compound & case & functional & cell volume per atom [Å3/atom] & measured \\
\hline
mullite-type Bi₂Al₄O₉ & +2% uniaxial deformation along [010] & PET-OMAD-S (machine-learned potential) & 12.0 & unstrained Bi2Al4O9 (Pbam): volume = 11.90 Å³/atom (diffraction) \\